Calculated properties

As measured, unstrained PbSe0.5Te0.5 (alloy, Fm-3m) has a band gap of 0.3 eV (300 K, optical gap). hybrid DFT (HSE06) predicts that orthorhombic Pb$_{2}$SeTe (space group Pmm2, #25) (uniaxial ε_[010] = +2.4%, ε$_{⊥}$ = 0) has a computed min. direct gap of 0.867 eV, a strain-induced change in total energy of 5.828 meV per atom and a uniaxial stress (tension positive) of 2.265 GPa. DFT-PBEsol gives MgAg2Al2 (space group C2/m) (+3.6% biaxial strain in the (001) plane) a near-Fermi-level density of states (DOS, window half-width ≈ 0.2 eV) of 0.236 states/eV per atom and an average in-plane stress (σ$_{xx}$ + σ$_{yy}$)/2 (tensile > 0) of 3.529 GPa.